Simulation summary

## CdZnTe2 (P3m1)
optB88-vdW results
calculated minimum direct band gap: 0.731 eV

## SnTeS4 (P2/m)
DD-PBE0 results
calculated minimum direct band gap: 1.611 eV

## LiNaGeTeO6 (R3, no. 146), (0001)-plane biaxial strain: +2%, cell clamped out of plane
HSE06 hybrid DFT results
calculated minimum direct band gap: 4.994 eV
hole eff. mass (directional harmonic avg.): 4.774 m_e
strain energy: 9.582 meV/atom
avg. in-plane stress (+ = tension): 6.675 GPa

## BeZn4Se3Te2 (Imm2)
HSE06 hybrid DFT results
calculated minimum direct band gap: 2.203 eV

## ordered In0.6Sc0.4N (C2/m, no. 12), under uniaxial strain of +3% in the [001] direction
TPSS results
calculated minimum direct band gap: 1.458 eV

## ordered Al0.5Ga0.5N (P3m1, no. 156), under uniaxial strain of +2.4% in the [11-20] direction
vdW-DF2 results
calculated minimum direct band gap: 2.406 eV

## ordered SnSe0.5Te0.5 (Pmn21, no. 31), under uniaxial strain of +0.8% in the [100] direction
r2SCANh results
calculated minimum direct band gap: 1.306 eV

## Sb2S2Se (Immm, no. 71)
mBJ results
calculated minimum direct band gap: 0.310 eV
measured: Sb2S2Se (alloy, Pnma): band gap = 1.42 eV (film, optical transmission)

## SrLaAgSe3 (C2/m), -1.5% biaxial strain in the (010) plane
HSE06 hybrid DFT results
calculated minimum direct band gap: 1.790 eV
strain energy: 3.517 meV/atom
avg. in-plane stress (+ = tension): -1.304 GPa

## Sn2ZrO4 (P42/mbc), on the lattice of Sn2TiO4
B3LYP results
calculated minimum direct band gap: 2.962 eV
stiffness matrix element C11: 93.75 GPa
stiffness matrix element C12: 96.60 GPa
stiffness matrix element C13: 52.37 GPa
stiffness matrix element C33: 220.5 GPa
stiffness matrix element C44: 19.96 GPa

## C4H6N4O3S2 (P-1)
HSE06+D3(BJ) results
calculated minimum direct band gap: 4.580 eV
hole eff. mass (directional harmonic avg.): 6.912 m_e

## ordered Sn0.2Ge0.4Si0.4 (Imm2, no. 44)
DFT (PBEsol) results
remark: doubtful: the gap is so narrow that the bands may be crossed or inverted
calculated minimum direct band gap: 0.034 eV

## Cs2UO4 (cesium uranate) (I4/mmm, no. 139), biaxial ε∥ = +1.5%, (001) plane
PBE0+SOC results
calculated minimum direct band gap: 4.223 eV

## CdSnO2 (Pmm2), at 8 GPa
HSE06+D3 results
calculated minimum direct band gap: 1.401 eV

## C16H24Cl2N2O4 (P-1, no. 2), (001)-plane biaxial strain: +2%, cell clamped out of plane
HSE06+D3 results
calculated minimum direct band gap: 2.598 eV
strain energy: 0.063 meV/atom
avg. in-plane stress (+ = tension): 0.546 GPa

## O (oxygen) (Cmcm, no. 63), initial space group Cmcm
DD-PBE0 results
calculated minimum direct band gap: 1.909 eV

## Bi5SbS4Te5 (P3m1)
HSE06+D3 results
calculated minimum direct band gap: 0.594 eV

## Ru2GeSi (P21)
vdW-DF3-opt1 results
remark: doubtful: the gap is so narrow that the bands may be crossed or inverted
calculated minimum direct band gap: 0.271 eV
measured: RuSi0.5Ge0.5 (alloy, P213): band gap = 0.2 eV (electrical transport)

## C6H4F8N2O6 (P-1, no. 2), under 0.5 GPa
r2SCAN+rVV10 results
calculated minimum direct band gap: 4.777 eV

## MgMoN2 (P63/mmc), +3% shear strain between [11-20] and [0001]
r2SCAN meta-GGA results
calculated minimum direct band gap: 1.755 eV

## GaCuMgTe3 (Cm, no. 8), at the lattice parameters of MgCuInTe3
HSE06 hybrid DFT results
calculated minimum direct band gap: 1.048 eV
Voigt–Reuss–Hill shear modulus: 19.40 GPa
polycrystalline Young's modulus (Hill): 48.53 GPa
Voigt-Reuss-Hill Poisson ratio ν_VRH: 0.251
longitudinal sound velocity vl (polycrystalline): 3.516 km/s
transverse acoustic velocity vT in polycrystalline form: 2.028 km/s

## C6H16O14 (P-1, no. 2), under 8 GPa
DFT-LDA results
calculated minimum direct band gap: 5.755 eV

## LiAg2PCl6 (R3), -2% biaxial strain in the (0001) plane
rev-vdW-DF2 results
calculated minimum direct band gap: 2.705 eV

## ordered ZnP0.5As1.5 (Cmc21, no. 36)
PBE0 results
calculated minimum direct band gap: 1.829 eV